First-principles data

carbon dioxide (CO2) [Pnma] | PBEsol+D3(BJ) | volume per atom 14.2 Å³/atom; vs measured: CO2 (Pa-3): volume = 14.82 Å³/atom (150 K, diffraction)
Al6 Ga1 N8 Sc1 [P3m1] | HSE06+BSE | EB of the lowest-lying direct exciton 0.589 eV | optical gap (lowest bright exciton) 3.716 eV | spectral reflectance at 589 nm 14.82 % | real refractive index (589 nm) 2.252
Cr1 Ir6 V1 [P4/mmm] | mTASK | magnetization M 0.25 μB per atom
tetragonal silver indium sulfide, -1% axial strain in the [110] direction | DFT (PBEsol) | volume per atom 23.8 Å³/atom; vs measured: unstrained AgInS2 (I-42d): volume = 24.16 Å³/atom (diffraction)